Simulation summary

Y3BiO [Pm-3m]
functional: HSE06
calculated electronic band gap: 0.0 eV

MgCu₂SnS₄ [No. 111], on the lattice of MgCu2SnSe4
functional: HSE06
calculated electronic band gap: 0.9 eV
experiment: unstrained MgCu2SnS4 (I-42m): band gap = 1.6 eV

MgZn₂CdTe₄ [No. 6]
functional: WC
calculated electronic band gap: 1.1 eV

MgTl2SiTe4 [I-42m], +3% uniaxial strain along [100]
functional: DD-r²SCANH
calculated electronic band gap: 1.5 eV

CsBi2F7 [Cmmm], at 7.5 GPa
functional: r²SCAN0
calculated electronic band gap: 5.9 eV

Zn3Pt6CoNi2 [C2/m], on the lattice of Mg3Pt6CoNi2
functional: HSE03
calculated electronic band gap: 0.0 eV

RbKO [No. 216]
functional: MVS
calculated electronic band gap: 2.2 eV

TaWTi₂Si₄ [No. 25]
functional: PBEsol
calculated electronic band gap: 0.0 eV

TiNbN₂ [No. 141]
functional: r2SCAN
calculated electronic band gap: 0.0 eV

2H-tin disulfide
functional: N12-SX
calculated electronic band gap: 2.4 eV
experiment: band gap = 2.1 eV (berndtite)

YFCl2 [P63/mmc]
functional: B3PW91
calculated electronic band gap: 6.3 eV

BeZnS2 [P-4m2]
functional: r2SCAN
calculated electronic band gap: 3.5 eV

Cr8Al3B [P422]
functional: r2SCAN
calculated electronic band gap: 0.0 eV

Cu₂ZnSnS₂Te₂ [No. 42]
functional: HSE06
calculated electronic band gap: 0.5 eV

YNbSe₄ [No. 15]
functional: r²SCAN+SOC
remark: doubtful: the gap is so narrow that the bands may be crossed or inverted
calculated electronic band gap: 0.1 eV

ordered Hf₀.₅Zr₀.₅S₂ [No. 10]
functional: evGW0@PBEsol
calculated electronic band gap: 1.9 eV

ZrPtZn [No. 63]
functional: HSE03
calculated electronic band gap: 0.0 eV

LaTiAs [No. 129]
functional: HSEsol
calculated electronic band gap: 0.0 eV

Ba₂IrO₄ [No. 139], +2.4% shear strain between [100] and [001]
functional: HSE06
calculated electronic band gap: 0.0 eV
experiment: Ba2IrO4 (I4/mmm): band gap = 0.11 eV (film, 295 K, optical absorption edge)

ordered Si₀.₅Ge₀.₅ [No. 51]
functional: r2SCAN
calculated electronic band gap: 0.6 eV
experiment: Si0.5Ge0.5 (alloy, amorphous): optical gap = 1.43 eV (film, hydrogenated a-Si,Ge:H, about 50 at.% Ge, magnetron sputtered, Tauc plot)

Al₂GaP₃ [No. 146]
functional: LC-ωPBE
calculated electronic band gap: 6.9 eV

LuCuSe2 [R-3m]
functional: HSE06
calculated electronic band gap: 2.6 eV

Sc₃SeS₂ [No. 71]
functional: HISS+SOC
calculated electronic band gap: 0.0 eV

MgLaZn2Cd [I-4m2], on the lattice of MgLaZn2In
functional: HISS
calculated electronic band gap: 0.0 eV

bismuth selenide [No. 12]
functional: HSE06+D3(BJ)
calculated electronic band gap: 0.8 eV
experiment: Bi2Se3 (tetradymite, R-3m): band gap = 0.27 eV (298 K)

RhPd [P4/mmm]
functional: LDA
calculated electronic band gap: 0.0 eV

YPt₅Al₂ [No. 139]
functional: HSE06
calculated electronic band gap: 0.0 eV

ordered BCl₁.₅I₁.₅ [No. 6], at 1.5 GPa
functional: MGGAC
calculated electronic band gap: 3.6 eV

γ-Ca2SiO4 [Pnma]
functional: evGW0@PBEsol
calculated electronic band gap: 6.8 eV

Li₃InAl₂Se₆ [No. 82]
functional: LDA
calculated electronic band gap: 2.2 eV

BaMg₂Cu₂ [No. 139], +1.5% uniaxial strain along [001]
functional: PBEsol
calculated electronic band gap: 0.0 eV

K₂Na₂SeTe [No. 99]
functional: HSE06
calculated electronic band gap: 2.7 eV